First-principles data

* Sc₄SnTe₄ (C2/m): PET-OMAD-S (machine-learned potential) Hill-averaged shear modulus GH 28.87 GPa, isotropic Young's modulus in the Voigt–Reuss–Hill (VRH) scheme 71.21 GPa, Hill-averaged Poisson ratio 0.233, aggregate compressional wave velocity VP 3.866 km s⁻¹, vt (polycrystal) 2.280 km s⁻¹, Debye temperature ΘD from the average sound velocity 251.1 K
* Cs₂OsCl₂Br₄ (I4/mmm): DFT (PBEsol) atomic volume 31.6 Å^3/atom
* Ti2CoAl5 (C2/m): DFT-LDA ΔHf -0.26 eV atom⁻¹
* InPTe (C2/m): HSE06+D3(BJ) theoretical electronic band gap 0.00 eV
* MnF3 (Pm-3m), spins alternating (110) planes: vdW-DF-cx (remark: doubtful: it includes the strain energy of another functional's geometry) ΔE vs. FM start 214.1 meV per Mn atom
* Pb3CdS4 (I4/mmm): r2SCAN meta-GGA D(E) averaged from about 0.4 eV below to about 0.4 eV above EF 0.029 states/eV per atom, ΔE relative to the P4/mmm configuration 6.773 meV/atom
* NiSi (C2/m): optB88-vdW atomic volume 12.3 Å^3/atom [measured: NiSi (Pnma): volume = 12.15 Å³/atom (diffraction)]
* MoRu₃Ni₂ (Amm2): r2SCAN meta-GGA longest center-to-vertex distance in the Mo coordination polyhedron 2.742 Å